DFT results

1. gallium(II) telluride, 2D sheet, +6% in-plane biaxial strain: HSE06@PBE CBM depth below vacuum 4.2 eV
2. ordered Ge₀.₇₅Si₀.₂₅O₂ in R-3, rhombohedral, (0001) biaxial strain, ε = +1.2%: MACE-MPA-0 (machine-learned potential) E_strain 4.052 meV per atom, average in-plane stress (σ_xx + σ_yy)/2 (tensile > 0) 6.108 GPa
3. TaSbO₅ in C2/m, monoclinic: PBE+U (remark: doubtful) m_h* (harmonic average over directions) 2.248 m_0
4. LaPb2TaO6 in Amm2: GGA-PBE (remark: without LO-TO splitting) ω_max(Γ) 810 cm-1
5. lanthanum lutetium oxide La₃LuO₆ in P3m1, trigonal: HSE06@PBE computed smallest direct gap 5.973 eV
6. ordered Al₀.₅Ga₁.₅O₃ in Cm, monoclinic: LDA average volume per atom 10 Å³/atom
7. ferroelectric LN, -3% axial strain along [1-100] at fixed cross-section: GGA-PBEsol ε(0) 36 [experiment: unstrained LiNbO3 (R3c): static permittivity = 28 (single crystal, along polar axis)]
8. MnVNP in Cc, -1.6% biaxial strain in the (001) plane: GGA-PBEsol E_strain 4.490 meV per atom, average in-plane stress (σ_xx + σ_yy)/2 (tensile > 0) -3.887 GPa
9. tungsten vanadium molybdenum oxide WV₂MoO₁₀, 2D sheet, +1% in-plane biaxial strain: GGA-PBE ionisation energy 5.6 eV
10. potassium tin sulfide K₄SnS₄ in P-43m, cubic, (001) biaxial strain, ε = -0.75%: GGA-PBE (remark: doubtful) m_h* (harmonic average over directions) 6.022 m_0
11. Zr₂Au₂Rb₂PN₃ in Fmm2, orthorhombic: PET-OMAD-S (machine-learned potential) E_f -0.5 eV per atom
12. monoclinic dicopper tin trisulfide, (001) biaxial strain, ε = +1.2%: r²SCAN distance from copper to the furthest atom in its first coordination sphere 2.349 angstrom, strain component in the direction normal to (001) -0.863 %
13. SiO2 in P6222: GGA-PBEsol relative energy vs. the P213 polymorph 4.46 meV per atom
14. Zr₂Sr₂OSe₅ in Amm2, orthorhombic: GGA-PBE E_f -1.7 eV per atom
15. ZnCdSSe in P3m1, trigonal: revPBE computed smallest direct gap 1.219 eV [experiment: Cd0.5Zn0.5S0.5Se0.5 (wurtzite, P63mc): band gap = 2.43 eV (film, 300 K, optical transmission)]
16. SmV2Ga2Al8 in Cmcm: GGA-PBE unit-cell edge length a 9.083 angstrom, unit-cell edge length b 10.60 angstrom, c-axis lattice parameter 9.341 angstrom
17. gold: MS2 N(E) within ~0.2 eV of E_F 0.279 states/eV per atom, mean Fermi velocity ⟨v_F⟩ 13.54 10⁵ m/s
18. In3Ga2AlN6 in P3m1: PET-OMat-S+D3(BJ) (machine-learned potential) bulk modulus K 149 GPa
19. scandium gallium aluminum nitride ScGaAl₂N₄ in P-42m, tetragonal: GGA-PBE E_f -1.3 eV per atom
20. Ga₂CS in P3m1, trigonal: LDA E_f -0.1 eV per atom
21. SnZnO2 in P4mm: GGA-PBEsol computed smallest direct gap 1.732 eV
22. ordered Si₀.₅Ge₀.₅ in I-4m2, tetragonal: GFN1-xTB (tight binding) (remark: without LO-TO splitting) ω_max(Γ) 433 cm-1 [experiment: Si0.5Ge0.5 (diamond-type random alloy, Fd-3m): highest zone-centre phonon = 490 cm⁻¹ (film, 300 K, Raman scattering)]
23. ordered TiSe₀.₅S₀.₅ in Imm2, orthorhombic, (100) biaxial strain, ε = -1.5%: LDA mean Fermi velocity ⟨v_F⟩ 2.491 10⁵ m/s, E_strain 6.749 meV per atom, average in-plane stress (σ_xx + σ_yy)/2 (tensile > 0) -4.815 GPa
24. Au-Mg compound AuMg₃ in P-6m2, hexagonal: GGA-PBEsol mass per unit volume 5.483 g cm⁻³, mean nearest-neighbour (NN) spacing 2.866 angstrom, unit-cell edge length a 3.187 angstrom, c-axis lattice parameter 9.294 angstrom, mean Mg-site bond distance (CN = 12) 3.112 angstrom